{"compound": "zircon (ZrSiO4)", "method": "SevenNet-l3i5 (machine-learned potential)", "volume [Å³ per atom]": 11, "experiment": "volume 10.88 Å³/atom (diffraction)"}
{"compound": "Cd2MgS2Se", "space_group": "Imm2", "system": "at 3 GPa", "method": "DFT (r2SCAN)", "calculated smallest direct gap [eV]": 2.057}